With r2SCAN, we obtain for Ir$_{2}$KGeP (#107) a volume of 21.4 Å³/atom. Calculations on In$_{4}$Ag$_{8}$Sr (#139) with r2SCAN yield a volume of 20.9 Å³/atom. Calculations on Ni$_{3}$Fr$_{2}$S$_{4}$ (#69) with r2SCAN+rVV10 yield a volume of 24.6 Å³/atom. Calculations on Zn$_{2}$Ni$_{5}$Fe (#139) with r2SCAN yield a volume of 11.2 Å³/atom. With r2SCAN, we obtain for Pt$_{5}$Fe (#189) a volume of 15.0 Å³/atom. Calculations on Al$_{11}$Ti$_{5}$ (#99) with r2SCAN yield a volume of 15.7 Å³/atom. With r2SCAN, we obtain for AgIrLa$_{2}$C (#123) a volume of 22.5 Å³/atom. As measured, LaRh3 (R-3m) has a volume of 18.06 Å³/atom (diffraction). With r2SCAN, we obtain for LaRh3 (P63/mmc) a volume of 18.1 Å³/atom. Calculations on RbLi2PaBr8 (C2/m) with r2SCAN+rVV10 yield a volume of 37.0 Å³/atom. Calculations on Tl$_{2}$RbSF (#11) with r2SCAN+rVV10 yield a volume of 27.5 Å³/atom. Calculations on YCaCsCl$_{6}$ (#149) with r2SCAN+rVV10 yield a volume of 35.2 Å³/atom. Calculations on ScZnAl (Immm) with r2SCAN yield a volume of 17.7 Å³/atom. Calculations on Mg3Rh2Ga9 (Immm) with r2SCAN yield a volume of 16.6 Å³/atom. With r2SCAN+rVV10, we obtain for In3SnBr5 (P212121) a volume of 31.5 Å³/atom. Calculations on AmPtSr$_{2}$O$_{6}$ (#14) with r2SCAN yield a volume of 13.9 Å³/atom. Calculations on LaLiNa$_{2}$Cl$_{6}$ (#146) with r2SCAN+rVV10 yield a volume of 25.3 Å³/atom. With r2SCAN, we obtain for W$_{4}$Zr$_{9}$B (#194) a volume of 19.9 Å³/atom. Calculations on Zn2Ga5 (R-3m) with r2SCAN yield a volume of 18.0 Å³/atom. Experiment gives W4U4Li2O25 (C2/c) a volume of 13.92 Å³/atom (diffraction). With r2SCAN, we obtain for W$_{4}$U$_{4}$Li$_{2}$O$_{25}$ (#15) a volume of 14.0 Å³/atom. Calculations on MgLa$_{2}$Sr (#71) with r2SCAN yield a volume of 37.5 Å³/atom. Calculations on rhombohedral Dy6IrO12 (R-3, No. 148) with r2SCAN yield a volume of 13.4 Å³/atom. Calculations on cobaltoblödite (Na$_{2}$Co(SO$_{4}$)$_{2}$·4H$_{2}$O) with r2SCAN+U yield a volume of 9.8 Å³/atom. With r2SCAN, we obtain for NiFe$_{2}$Mo (#123) a volume of 12.0 Å³/atom. Calculations on CsNpO2(CO3) (P63/mmc) with r2SCAN yield a volume of 17.3 Å³/atom.